Calculated properties

Compound	Space group	Functional	Compression modulus [GPa]	expt.
B3 BeSe	-	r2SCAN+rVV10	82	bulk modulus 92.2 GPa (zinc blende (B3), powder, 300 K)
Ni6RuZn	P4/mmm	DFT (r2SCAN)	204	-
Nb2Se9	P-1	r2SCAN+rVV10	21	-
CaTa4C5	R-3m	DFT (PBEsol)	259	-
PbS	P-1	r2SCAN+rVV10	39	PbS (Fm-3m): bulk modulus 62.2 GPa (300 K)
LiB22N22	C2/m	r2SCAN+D4	145	-
Cu4TaW3O16	P1	DFT (r2SCAN)	140	-
TiNi3Zn4	R-3m	DFT (PBEsol)	153	-
Hf2Ag2N	P-3m1	DFT (r2SCAN)	129	-
Ba2PdH4	P21/m	r2SCAN+rVV10	31	-
Sr7In	Pnma	DFT (r2SCAN)	13	-
NaBiSn3(PO4)6	R3	r2SCAN+rVV10	67	-
Be6BPO4N4	P-42m	r2SCAN+rVV10	255	-
Ca2MgMoO6	P21/c	DFT (PBEsol)	144	-
Ti5WPt7Ge5Sb2	P1	DFT (r2SCAN)	154	-
LiTiTa3N5	C2/m	DFT (r2SCAN)	285	-